According to PBE0, LaY2Sc3O9 in Cm (on the lattice of LaY2Lu3O9) has a calculated direct band gap of 5.581 eV.
According to PBEsol+D3(BJ), C2H6N4Se2 in P2_1/c has a calculated direct band gap of 1.324 eV.
According to vdW-DF3-opt1, C7H8N4S in P2_1 (under biaxial strain of -3% in the (001) plane) has a calculated direct band gap of 2.645 eV.
According to HSE06+D3, C7H8N4Te in P2_1 ((010) in-plane biaxial strain of -3%, no out-of-plane cell relaxation) has a calculated direct band gap of 2.397 eV.
At the hybrid DFT (HSE06) level, Cd2OSe in P4/nmm shows a calculated direct band gap of 0.957 eV.
At the evGW0@PBEsol level, SrLa2HfO6 in R-3 shows a calculated direct band gap of 6.213 eV.
At the SCAN+rVV10 level, NaLiZnS2 in I-4m2 shows a calculated direct band gap of 2.741 eV. In experiments on NaLiZnS2 (alloy, P-3m1), the band gap is 3.41 eV (UV-Vis transmission).
At the SOGGA11 level, Cd3MgS2Se2 in Cmmm (-0.5% uniaxial strain along [010]) shows a calculated direct band gap of 0.346 eV.
At the DFT (PBEsol) level, In5GaAlN7 in R3m (uniaxial [0001] strain of -0.5%) shows a calculated direct band gap of 0.651 eV.
According to HSE06+D3, SO2 in Aea2 (uniaxial [010] strain of -2%) has a calculated direct band gap of 5.196 eV, a harmonic average of the effective mass of holes over crystal directions of 1.982 m₀, a strain energy of 0.395 meV per atom and a σ_uniaxial (tensile > 0) of -0.193 GPa.
According to GW (G0W0@PBE), Ga2CuAgO4 in P-6m2 has a calculated direct band gap of 1.975 eV.
According to AM05, Hg3HfSe2Br6 in P2_1/c (under +2.25% shear between [100] and [010]) has a calculated direct band gap of 2.080 eV.
At the HSE06+D3(BJ) level, C16H8N2 in P-1 shows a calculated direct band gap of 2.202 eV.
At the DFT (r2SCAN) level, Tl4CdHgSi2Se8 in P-42m shows a calculated direct band gap of 1.206 eV.
According to r2SCAN+rVV10, C10H8Br2F2N2Ni in P-1 (at 0.5 GPa) has a calculated direct band gap of 1.693 eV.
At the hybrid DFT (HSE06) level, rutile MnO2 (under biaxial strain of +1.5% in the (001) plane) shows a calculated direct band gap of 1.644 eV, a largest single-site spin moment (m_max) of 2.538 μB, a strain energy of 6.020 meV per atom and an average in-plane stress (tensile positive) of 6.885 GPa. In experiments on unstrained MnO2 (P42/mnm), the band gap is 0.26 eV (powder). In experiments on unstrained MnO2 (rutile, P42/mnm), the ordered moment is 2.34 μB (for Mn, neutron scattering).